Measurements on unstrained Ga2S3 (Cc) find a band gap of 3.2 eV. With HSEsol, we obtain for hexagonal Ga2S3 (P61, No. 169) ((11-20) biaxial strain, ε = +1%) a calculated smallest valence-to-conduction band gap at the same k-point of 2.794 eV.
With r2SCAN, we obtain for potassium rubidium zinc selenide (KRbZnSe2) (Ima2, No. 46) a conduction-band effective mass of 0.26 mₑ.
With r2SCAN, we obtain for AgBaAs (P-6m2) (remark: doubtful: it includes the strain energy of another functional's geometry) a formation enthalpy of -0.90 eV atom⁻¹.
Calculations on NbRh intermetallic (P2/m, No. 10) with PBEsol yield an electronic DOS in a window of about ±0.4 eV centered on the Fermi energy of 0.965 states/eV per atom.
Calculations on cadmium beryllium sulfide (CdBe2S3) (I-4m2, No. 119) with LDA yield a bulk modulus of 89 GPa.
Calculations on magnesium silver gallium selenide (Mg2AgGaSe4) (I-42m, No. 121) (applied [100]–[001] shear of +3.38%) with HISS yield a calculated E_gap of 2.87 eV.
In the lab, unstrained Bi2SeO5 (Aem2) shows a volume of 15.91 Å³/atom (293 K, diffraction). With SevenNet-l3i5+D3(BJ) (machine-learned potential), we obtain for α-Bi2SeO5 (Aem2, No. 39) ((001) biaxial strain, ε = +1.5%) a cell volume per atom of 16.3 Å³ per atom.
Calculations on VSTe (R-3m) with r2SCAN+D3(BJ) yield a frequency of the lowest Γ-point optical mode (negative values denote imaginary frequencies) of 27.11 cm^-1.